First-principles data

1. Na4Br3F [Pm-3m]: DFT (PBE) calculated band gap 4.15 eV
2. CaCd₂P₂ [P3̄m1, No. 164]: r2SCAN+D3(BJ) calculated smallest direct gap 1.383 eV [observed: band gap 1.58 eV (powder, photoluminescence)]
3. NbMoCSi [P3m1, No. 156]: MACE-MPA-0 (machine-learned potential) energy of formation -0.21 eV per atom
4. SrMg2N2 [P-3m1]: DFT (PBEsol) volume 14.2 Å³ per atom
5. normal spinel magnesium indium sulfide: DFT (PBEsol) density 4.079 g/cm³, mean distance to the nearest neighbour 2.507 Å, lattice constant a 10.76 Å, mean distance from the Mg site to its 4 nearest neighbours 2.464 Å [observed: density 4.132 g/cm³ (spinel, X-ray density), a = 10.687 Å (spinel)]
6. ZnTe [F-43m], -3.6% biaxial strain in the (001) plane, other dimensions held: optB86b-vdW hole mass (harmonic mean over directions) 0.193 m_e, energy relative to the unstrained cell 26.46 meV/atom, mean in-plane stress, positive in tension -4.439 GPa [observed: unstrained ZnTe (F-43m): hole mass 0.6 m_e (300 K)]
7. α-titanium: DFT (PBEsol) elastic constant C33 196.9 GPa, elastic constant C44 41.44 GPa, Poisson's ratio (Hill average) 0.332, longitudinal speed of sound in a polycrystal 6.123 km/s, transverse speed of sound in a polycrystal 3.068 km/s, elastic Debye temperature 401.4 K [observed: C33 181 GPa (α (hcp), single crystal, 298 K), C44 46.7 GPa (single crystal, 300 K), Poisson's ratio 0.33 (hcp), longitudinal speed of sound 6.26 km/s (hcp), transverse speed of sound 3125 m/s (298 K), Debye temperature 415 K (α, A3)]
8. TaWMoAs₃ [P3m1, No. 156]: DFT (PBEsol) density 11.69 g/cm³, mean distance to the nearest neighbour 2.549 Å, lattice constant a 3.331 Å, lattice constant c 10.14 Å, mean distance from the As site to its 6 nearest neighbours 2.560 Å
9. magnesium orthosilicate (Mg₂SiO₄) [Fd3̄m, No. 227], under an applied pressure of 2.5 GPa: DFT (PBEsol) volume 9.3 Å³ per atom [observed: Mg2SiO4 (Fd-3m) at ambient pressure: volume 9.36 Å³/atom (diffraction)]
10. cubic antiperovskite K₃OI: DFT (PBEsol) lattice constant a 5.268 Å, density 2.955 g/cm³, mean distance to the nearest neighbour 2.852 Å [observed: a = 5.283 Å (diffraction)]
11. CsTiBr₃ [P6₃/mmc, No. 194]: DFT (PBEsol) density of states within about 0.2 eV of the Fermi level 0.586 states/eV per atom
12. rorisite (CaFCl) [P4/nmm, No. 129], +1.5% isotropic strain within the (001) plane: r2SCAN meta-GGA calculated smallest direct gap 6.321 eV